AlGaScN3 [Cmc2_1, No. 36], neutral vacant Sc site, calculated in a cell of 24 atoms | hybrid DFT (HSE06) | calculated widest gap near the Fermi level: 2.001 eV | calculated gap between filled and empty levels: 0.305 eV | net spin moment of the cell: 3 μB | largest spin moment on one atom: 0.832 μB
BiSc2LiO6 [R3, No. 146], Sb replacing Bi, x_Sb = 14.3% | TASK | calculated widest gap near the Fermi level: 3.265 eV | calculated gap between filled and empty levels: 3.265 eV
distrontium stannate [P4_2/ncm, No. 138], S replacing O (site 2 of 3), substitution level 1/16 | LC-ωPBE | calculated widest gap near the Fermi level: 8.835 eV | calculated gap between filled and empty levels: 8.835 eV [experiment: undoped Sr2SnO4 (Cmce): optical gap = 4.6 eV (roughly, at an unstated temperature, by optical absorption)]
Ge3SiO8 [C2], neutral O interstitial, 24-atom cell | DFT (r2SCAN) | largest shift of a host atom: 0.666 Å
VHf2Se6 [R-3, No. 148] | MS-B86bl (remark: doubtful: the cells may be in different spin or electronic states, so their differences needn't come from the stated change) | density of states within about 0.4 eV of the Fermi level: 0.341 states/eV per atom | spin polarisation near the Fermi level: 64.86 % | largest spin moment on one atom: 1.468 μB
In3AgP2Se2 [P-4m2, No. 115], Si replacing P, substitution level 1/8 | PET-MAD-S 1.6 (machine-learned potential) | substitution energy: 1.50 eV
CdGePAs [Cc], Si substituting for P, 1 in 8 | AM05 | calculated gap between filled and empty levels: 0.000 eV
Mo2GeSi3 [P4mm, No. 99], Pb replacing Ge, substitution level 1/4 | vdW-DF3-opt2 | density of states within about 0.4 eV of the Fermi level: 0.175 states/eV per atom
Pd9FeZr2 [P4/mmm, No. 123] | DFT (r2SCAN) | lattice constant a: 3.965 Å | lattice constant c: 11.82 Å
PdAgF4 [C2/m], (100) surface, 14.3 Å film | hybrid DFT (HSE06) | calculated band gap: 0.00 eV
In3B3P5As [P3m1, No. 156], Ge replacing In (site 2 of 3), substitution level 1/9 | TM | density of states within about 0.4 eV of the Fermi level: 0.203 states/eV per atom
Ba2TlPCl2 [P-6m2], (11-20) surface, 6.7 Å film | DFT (r2SCAN) | mean distance to the nearest neighbour: 2.992 Å | distance between the film's outermost nuclei: 4.525 Å | shortest distance between two atoms: 2.849 Å
V2CGe [R3m, No. 160] | hybrid DFT (HSE06) (remark: doubtful: it includes the strain energy of another functional's geometry) | formation energy: -0.56 eV per atom
Cu2TiHfGe4 [P4mm, No. 99], neutral vacant Ti site, 32-atom supercell, referenced to the pure elements | optPBE-vdW (remark: doubtful: it includes the strain energy of another functional's geometry) | formation energy: 2.68 eV
V2NiSe4 [C2/m, No. 12] | hybrid DFT (HSE06) | calculated band gap: 0.00 eV
MnMgP [P4/nmm, No. 129], (100) surface, 5.6 Å slab | DFT-PBEsol | calculated band gap: 0.00 eV
ScSbSe2Te [P1, No. 1] | ωB97X | calculated widest gap near the Fermi level: 5.522 eV | calculated gap between filled and empty levels: 5.522 eV
TiZrMgO5 [Cm, No. 8], neutral Ti-on-Zr antisite (site 1 of 2), calculated in a cell of 48 atoms | DFT (r2SCAN) | calculated widest gap near the Fermi level: 3.411 eV | calculated gap between filled and empty levels: 3.411 eV
ScFeC2 [P4/nmm], (100) surface, 9.9 Å film | r²SCAN+rVV10 | calculated band gap: 0.00 eV
SnGeSi4N8 [I-4], neutral Si-on-N antisite (next to 2 Si), 28-atom cell, from the pure elements | hybrid DFT (HSE06) | formation energy: 7.01 eV
CoCaSi [P4/nmm, No. 129], (100) surface, 5.8 Å slab | hybrid DFT (HSE06) | calculated band gap: 0.00 eV
PdSrAs [P6_3/mmc, No. 194], Cd replacing Pd, substitution level 1/8 | DFT (r2SCAN) | density of states within about 0.4 eV of the Fermi level: 0.417 states/eV per atom
CaY2Pd [P4/mmm], (110) surface, 7.5 Å film | hybrid DFT (HSE06) (remark: doubtful: it includes the strain energy of another functional's geometry) | surface energy: 0.78 J/m²
Sr2OTe [P4/nmm], neutral O interstitial, 32-atom cell, from the pure elements | r²SCAN+rVV10 | formation energy: -1.11 eV
Li2Na2K3RbTe4 [Fmm2, No. 42] | hybrid DFT (HSE06) | mean distance from Rb to its 9 nearest neighbours: 3.711 Å
Ag5Au [P-62m, No. 189], (10-10) surface, 12.9 Å slab | PET-OMat-S (machine-learned potential) | surface energy: 0.83 J/m²
AlSb [F-43m], Hf substituting for Al, 1 in 27 | hybrid DFT (HSE06) (remark: doubtful: it includes the strain energy of another functional's geometry) | substitution energy: 1.71 eV
TiIn2F6 [C2/m, No. 12], Cl replacing F (site 1 of 2), substitution level 1/18 | DFT-PBEsol | mean distance from the doped site to its nearest neighbour: 2.428 Å | change in volume per atom: 3.280 %
Mg6Pd2Cu [P-3m1], (11-20) surface, 9.1 Å film | HSE12s (remark: doubtful) | density of states within about 0.2 eV of the Fermi level: 0.339 states/eV per atom
Al2NbZr3C2 [P3m1, No. 156] | DFT-PBEsol | formation energy: -0.68 eV per atom
Cd3O2S [Cc, No. 9] | HSEsol | calculated band gap: 1.04 eV
TaMoSiC3 [Cm] | DFT (r2SCAN) | calculated band gap: 0.00 eV